Calculated properties

crystal & space group & case & method & remark & result & lab value \\
\hline
Ba3Ca3As2P4 & P-62m & - & HSE06 & - & theoretical largest energy gap near the Fermi level 0.797 eV; theoretical HOMO-LUMO gap 0.797 eV & - \\
Ba2ZrTiO6 & No. 225 & In_Ti center, 1/4 substitution & r2SCAN & doubtful & theoretical largest energy gap near the Fermi level 2.718 eV & undoped Ba2ZrTiO6 (alloy, Pm-3m): band gap = 3.3 eV (diffuse reflectance) \\
Pb3SnSe2Te2 & No. 1 & As_Te center (next to 4 Pb and 2 Sn), 1/8 substitution & HSE06 & - & theoretical largest energy gap near the Fermi level 0.390 eV; theoretical HOMO-LUMO gap 0.000 eV & - \\
MoSSe & No. 156 & Re_Mo center (next to 3 S and 3 Se), 1/12 substitution & HSE06+D3(BJ) & - & theoretical largest energy gap near the Fermi level 0.439 eV; theoretical HOMO-LUMO gap 0.000 eV; total magnetic moment per cell 1 μB; highest spin magnetic moment among all atomic sites 0.397 μB & MoSSe (Janus 1H monolayer, P3m1): optical gap = 1.75 eV (monolayer, 77 K, photoluminescence) \\